Computed values

According to r2SCAN, Al<sub>2</sub>BAs<sub>3</sub> (P3m1) (+1% (0001) biaxial strain) has an a of 3.852 Å, a length of lattice vector c of 9.440 Å, a calculated density of 3.964 g/cm³, an average distance from each atom to its closest neighbor of 2.279 Å, a minimum first-shell coordination distance d<sub>min</sub> of As of 2.077 Å and a largest As–ligand distance in the first coordination shell of 2.461 Å. At the PBEsol level, Ag<sub>3</sub>Ti (P6<sub>3</sub>/mmc) (-2% (0001) biaxial strain) shows an a of 5.658 Å, a length of lattice vector c of 4.682 Å, a calculated density of 9.504 g/cm³, an average distance from each atom to its closest neighbor of 2.818 Å, a minimum first-shell coordination distance d<sub>min</sub> of Ag of 2.814 Å and a largest Ag–ligand distance in the first coordination shell of 2.859 Å. According to r2SCAN, Ga<sub>2</sub>Co (P4/mmm) (-1% (110) biaxial strain) has an a of 4.087 Å, a length of lattice vector c of 2.598 Å, a calculated density of 7.593 g/cm³, an average distance from each atom to its closest neighbor of 2.421 Å, a minimum first-shell coordination distance d<sub>min</sub> of Co of 2.421 Å and a largest Co–ligand distance in the first coordination shell of 2.598 Å. According to r2SCAN, BaZn2O3 (Immm) has an a of 3.531 Å, a cell parameter along the b axis of 4.310 Å, a length of lattice vector c of 10.47 Å, a calculated density of 6.588 g/cm³, an average distance from each atom to its closest neighbor of 2.131 Å and a mean interatomic distance between zinc and its 5 nearest neighbouring atoms of 2.078 Å. According to HSE06, CuAu-ordered CuInS2 (P-4m2) (+1% biaxial strain in the (001) plane) has an a of 3.988 Å, a length of lattice vector c of 5.452 Å, a calculated density of 4.644 g/cm³, an average distance from each atom to its closest neighbor of 2.384 Å, a minimum first-shell coordination distance d<sub>min</sub> of Cu of 2.350 Å and a largest Cu–ligand distance in the first coordination shell of 2.350 Å. In experiments on unstrained CuInS2 (chalcopyrite, I-42d), the density is 4.75 g/cm³. In experiments on unstrained CuInS2 (P-4m2), a = 3.932, c = 5.498 Å (single crystal, single-crystal X-ray diffraction). At the r2SCAN level, CuAuYSi<sub>2</sub> (I-4m2) shows an a of 4.074 Å, a length of lattice vector c of 10.22 Å, a calculated density of 7.945 g/cm³ and an average distance from each atom to its closest neighbor of 2.533 Å. At the r2SCAN level, half-Heusler TiPtSn (F-43m) shows an a of 6.193 Å, a calculated density of 10.12 g/cm³, an average distance from each atom to its closest neighbor of 2.681 Å and a mean interatomic distance between tin and its 4 nearest neighbouring atoms of 2.681 Å. Measurements on it find a = 6.16 Å (diffraction). According to r2SCAN, SnPd<sub>2</sub>Ca (R-3m) (ε_[1-100] = +1.5%, uniaxial) has an a of 4.642 Å, a length of lattice vector c of 13.94 Å, a calculated density of 7.200 g/cm³, an average distance from each atom to its closest neighbor of 2.751 Å, a minimum first-shell coordination distance d<sub>min</sub> of Sn of 2.709 Å and a largest Sn–ligand distance in the first coordination shell of 2.747 Å.